Crystal	Space group	System	Theory	Remark	Result	experiment
kagome-staircase nickel orthovanadate	-	Mo dopant on a vanadium site (Mo_{V}), 1 in 4	HSE	-	theoretical widest DOS gap near the Fermi level E_F 2.010 eV; theoretical electronic gap between occupied and empty levels 1.078 eV; net spin magnetisation per cell 11 μB; maximum spin magnetic moment on a single atom 1.724 μB	undoped Ni3V2O8 (Kagome staircase, commensurate antiferromagnetic state, Cmce): band gap 2.35 eV (single crystal, 1.6 K, optical absorption)
Ta2GeO6	Cc	Sn substituting for Ge, 1 in 4	DD-r2SCANH	-	theoretical widest DOS gap near the Fermi level E_F 3.789 eV; theoretical electronic gap between occupied and empty levels 3.789 eV	-
AlAs₆Ga₃In₂	Pmm2	neutral antisite In on the Al sublattice (In_{Al}), 48-atom cell	HSE	-	theoretical widest DOS gap near the Fermi level E_F 0.957 eV; theoretical electronic gap between occupied and empty levels 0.957 eV	-
6H-zinc sulfide	P6₃mc	Si dopant on a S site (Si_{S}) (site 1 of 3), 1 in 24	HSE12s	doubtful	theoretical widest DOS gap near the Fermi level E_F 1.267 eV; net spin magnetisation per cell 0.500 μB; maximum spin magnetic moment on a single atom 0.149 μB	undoped ZnS (6H, P63mc): band gap 3.84 eV
Cd₄Te₅Zn	Cm	-	vdW-DF	-	theoretical widest DOS gap near the Fermi level E_F 0.845 eV; theoretical electronic gap between occupied and empty levels 0.845 eV	Cd0.8Zn0.2Te (alloy, F-43m): optical gap 1.57 eV (300 K, transmission cut-on energy, optical transmission)
Ca₃OSi	Pm3̄m	-	HSE	-	theoretical widest DOS gap near the Fermi level E_F 0.479 eV; theoretical electronic gap between occupied and empty levels 0.479 eV	Ca3OSi (Pnma): band gap 0.87 eV (powder, diffuse reflectance)
AsGa₂In₂P₃	Fmm2	neutral O interstitial (Oᵢ), 32-atom cell	PBE0	-	theoretical widest DOS gap near the Fermi level E_F 2.172 eV; theoretical electronic gap between occupied and empty levels 2.172 eV	-
FeF3	I41/amd	Zn substituting for Fe, 1 in 8	HSE	doubtful: the run may have ended in a false, metastable or unconverged electronic or spin state	theoretical widest DOS gap near the Fermi level E_F 1.514 eV; theoretical electronic gap between occupied and empty levels 1.514 eV; net spin magnetisation per cell 8 μB	-
Hf₂S₂Se₄Zr	-	sheet	HISS	-	theoretical widest DOS gap near the Fermi level E_F 1.853 eV; theoretical electronic gap between occupied and empty levels 1.853 eV	-
Cs₃F₃MoO₃	R3	S dopant on an O site (S_{O}), 1 in 9	r2SCAN+D3(BJ)	-	theoretical widest DOS gap near the Fermi level E_F 2.793 eV; theoretical electronic gap between occupied and empty levels 2.793 eV	-
AlF₇MgNa₂ weberite	-	neutral Na monovacancy (V_{Na}) (4-fold site), 44-atom cell	r²SCAN	-	theoretical widest DOS gap near the Fermi level E_F 7.960 eV; theoretical electronic gap between occupied and empty levels 0.000 eV	-
α-MoO3	Pnma	Au substituting for Mo, 12.5% Au	rVV10	doubtful: the cell isn't fully relaxed	theoretical widest DOS gap near the Fermi level E_F 0.393 eV; theoretical electronic gap between occupied and empty levels 0.393 eV	undoped MoO3 (Pnma): band gap 2.9 eV (direct)
CdGaSSb	R3m	Ge dopant on a Ga site (Ge_{Ga}), 1 in 7	HSE	-	theoretical widest DOS gap near the Fermi level E_F 0.739 eV; theoretical electronic gap between occupied and empty levels 0.000 eV	-
GdGe₂MnO₇	Cmme	F dopant on an O site (F_{O}) (next to 2 Ge), 1 in 28	RS-DDH	-	theoretical widest DOS gap near the Fermi level E_F 2.571 eV; theoretical electronic gap between occupied and empty levels 0.725 eV; net spin magnetisation per cell 45 μB; maximum spin magnetic moment on a single atom 6.936 μB	-
Ba3SiO5	I4/mcm	Au substituting for Si, 1 in 4	HISS	doubtful	theoretical widest DOS gap near the Fermi level E_F 2.103 eV	-
As₃Ga₅InP₃	P3m1	neutral Li interstitial (Liᵢ), 36-atom cell	GGA-PBEsol	-	theoretical widest DOS gap near the Fermi level E_F 0.372 eV; theoretical electronic gap between occupied and empty levels 0.000 eV	-
double perovskite strontium aluminum tantalate	Fm3̄m	In dopant on a Sr site (In_{Sr}), 12.5% In	AM05	-	theoretical widest DOS gap near the Fermi level E_F 2.121 eV; theoretical electronic gap between occupied and empty levels 0.076 eV	-
WMo3S3Se5	P1	neutral Se vacancy (site 1 of 5), 24-atom cell	TASK	-	theoretical widest DOS gap near the Fermi level E_F 0.269 eV; theoretical electronic gap between occupied and empty levels 0.269 eV	-
O₈SiTiZr₂	Cmm2	Nb dopant on a Zr site (Nb_{Zr}) (site 1 of 2), 1 in 8	HSEsol	-	theoretical widest DOS gap near the Fermi level E_F 1.925 eV; theoretical electronic gap between occupied and empty levels 1.925 eV; net spin magnetisation per cell 1 μB; maximum spin magnetic moment on a single atom 0.507 μB	-
Sc2AlNbO7	Cm	neutral O vacancy (site 4 of 5), 33-atom cell	GW (G0W0@r2SCAN)	doubtful	theoretical widest DOS gap near the Fermi level E_F 3.612 eV	-
ZnSnO3	R32	neutral Sn interstitial, 40-atom cell	r²SCAN	-	theoretical widest DOS gap near the Fermi level E_F 0.971 eV; theoretical electronic gap between occupied and empty levels 0.908 eV	undoped ZnSnO3 (R-3): optical gap 3.7 eV (at an unstated temperature, by optical absorption)
Bi₂MnS₄	P1̄	Fe dopant on a Mn site (Fe_{Mn}) (site 2 of 2), 1 in 4	r²SCAN	not the ground state	theoretical widest DOS gap near the Fermi level E_F 0.864 eV; theoretical electronic gap between occupied and empty levels 0.864 eV	-
pyrite-type N₂Si	-	-	r2SCAN+D3(BJ)-ATM	-	theoretical widest DOS gap near the Fermi level E_F 5.794 eV; theoretical electronic gap between occupied and empty levels 5.794 eV	-
Ag₂RaS₄Sn	I222	neutral Sn monovacancy (V_{Sn}), 32-atom cell	HSE	doubtful: the moment doesn't fit the electron count, so bands are partly filled on this k-mesh	theoretical widest DOS gap near the Fermi level E_F 1.034 eV; theoretical electronic gap between occupied and empty levels 0.000 eV; net spin magnetisation per cell 3.75 μB; maximum spin magnetic moment on a single atom 0.502 μB	-